First-principles data

## Ti2MoSe2Te4 (space group P3m1), constrained to the W2MoSe2Te4 lattice
rVV10 results
mean nearest-neighbour distance: 2.711 angstrom
⟨d⟩ from the Ti site to its 6 NNs: 2.692 angstrom

## TiCo2Ga (space group Fm-3m)
GGA-PBEsol results
computed bandgap energy: 0.00 eV

## FeCoSe3 (space group Cmc21)
GGA-PBEsol results
E_form: -0.38 eV atom⁻¹

## ZrSn2SSe5 (space group P3m1)
rev-vdW-DF2 results
hole eff. mass (directional harmonic avg.): 0.684 m₀

## Pb2MgZnSe4 (space group Pmmm)
r²SCAN results
theoretical density: 6.773 g cm⁻³
mean nearest-neighbour distance: 2.917 angstrom
cell parameter a: 4.147 angstrom
unit-cell parameter b: 5.843 angstrom
cell length c: 8.296 angstrom
⟨d⟩ from the Mg site to its 6 NNs: 2.944 angstrom

## Cr3Si-type Nb3Pt
r²SCAN+SOC results
cell volume per atom: 17.3 Å³ per atom
expt.: volume 17.16 Å³/atom (diffraction)

## ScPb2TaO6 (space group P4/mmm)
HSE results
computed bandgap energy: 3.18 eV

## PdSi3 (space group Pmmn)
r²SCAN results
E_form: 0.13 eV atom⁻¹